Simulation summary

DFT-LDA run on hexagonal gallium(III) nitride (#194), input structure in space group P63/mmc finished: calculated smallest valence-to-conduction band gap at the same k-point = 1.554 eV [experiment: GaN (wurtzite, P63mc): band gap = 3.4 eV (optical)]